Calculated properties

Calculations on Na2LiPO4 (I-42m) with r2SCAN+D3(BJ)-ATM yield an electron effective mass m* of 0.54 m_0. Calculations on Fr2NaGaCl6 (Fm-3m) with r2SCAN+D3(BJ)-ATM yield a highest Γ-point phonon frequency of the simulation cell of 287.4 cm-1. As measured, unstrained ZnSnP2 (I-42d) has a band gap of 1.69 eV (295 K, band-to-band photoluminescence). Calculations on chalcopyrite ZnSnP2 (I-42d) (+2.4% equibiaxial strain in (100)) with DFT-HSE06 yield a computed band gap of 1.37 eV. With DFT-HSE06, we obtain for PdCu2 (C2/m) (uniaxial strain ε = +2.4% along [100]) a volume per atom of 13.1 Å^3/atom. Measurements on unstrained ZnS (F-43m) find a volume of 19.78 Å³/atom (diffraction). With MS-PBEl, we obtain for sphalerite (ZnS) (+1% equibiaxial strain in (110)) a volume per atom of 20.5 Å^3/atom. With DFT-r2SCAN, we obtain for ordered In0.5Al0.25Ga0.25P0.75As0.25 (Cm) (-0.5% equibiaxial strain in (010)) (remark: without LO-TO splitting) a highest optical phonon frequency at Γ of 402 cm-1. Calculations on SiSn (P63mc) (-1.5% biaxial strain in the (0001) plane) with DFT-HSE06 (remark: without LO-TO splitting) yield a highest optical phonon frequency at Γ of 367 cm-1. With DFT-PBEsol, we obtain for Ca2MgPAs (Cmc21) (+1.6% biaxial strain in the (010) plane) a volume per atom of 24.4 Å^3/atom. With DFT-PBEsol, we obtain for BaLiCu2 (R3m) a volume per atom of 22.1 Å^3/atom. With OFR2, we obtain for K2TiRuC6 (Fm-3m) (on the lattice of K2TiRuO6) a computed band gap of 0.00 eV. With PET-MAD-S 1.6 (machine-learned potential), we obtain for Zn4S3Te (Amm2) a volume per atom of 21.7 Å^3/atom. With DFT-r2SCAN, we obtain for Ca3SSe2 (Immm) a transverse acoustic velocity vT in polycrystalline form of 3.346 km s⁻¹ and an elastic Debye temperature θD of 375.8 K. Calculations on CsRb2TeF (P4/mmm) with DFT (LDA) yield a computed band gap of 1.82 eV. With PBEsol+D3(BJ), we obtain for ordered Mg0.5Zn0.5Te (P-4m2) (uniaxial strain ε = -2.4% along [001]) a volume per atom of 29.3 Å^3/atom. With DFT-PBEsol, we obtain for CaTlAlS4 (Cmcm) a polycrystalline shear modulus in the Voigt-Reuss-Hill approximation of 13.70 GPa, an E_Hill of 37.83 GPa, a VRH Poisson's ratio of 0.381, a polycrystalline longitudinal sound velocity of 4.254 km s⁻¹ and a transverse acoustic velocity vT in polycrystalline form of 1.866 km s⁻¹. With DFT-HSE06, we obtain for HgIn2Te3Se (Cm) a heat of formation of -0.45 eV per atom. With DFT-PBEsol, we obtain for HfCoNiSi3 (R3m) (+0.5% equibiaxial strain in (0001)) a computed band gap of 0.00 eV. Calculations on V2MoO8 (Cmm2) (uniaxial strain ε = +2% along [100]) with vdW-DF-cx yield a computed minimum direct band gap of 1.320 eV. Calculations on SrAgBr6 (P-1) with DFT-PBEsol yield an incompressibility of 11 GPa. With BEEF-vdW, we obtain for LaPd2Sb (R-3m) a volume per atom of 22.9 Å^3/atom. Calculations on Sc4LaBi3O12 (P1) with DFT-HSE06 (remark: doubtful: it includes the strain energy of another functional's geometry) yield an E_mix (ref. ScBiO3 and ScLaO3, both Cc) of 4.290 meV per atom. Calculations on VPt2Al (Fm-3m) with DFT-r2SCAN yield a ρ_calc of 13.10 g/cm^3, an average nearest-neighbour interatomic distance of 2.681 Å, a lattice constant a of 6.192 Å and an avg. NN distance at the Pt site (8 neighbors) of 2.681 Å. With DFT-PBEsol, we obtain for Ba3In2As2P2 (C2) an incompressibility of 42 GPa. When MnCo2Si (Fm-3m) is measured, the volume is 11.09 Å³/atom (diffraction). Calculations on Heusler MnCo2Si with MACE-MPA-0 (machine-learned potential) yield a volume per atom of 11.0 Å^3/atom.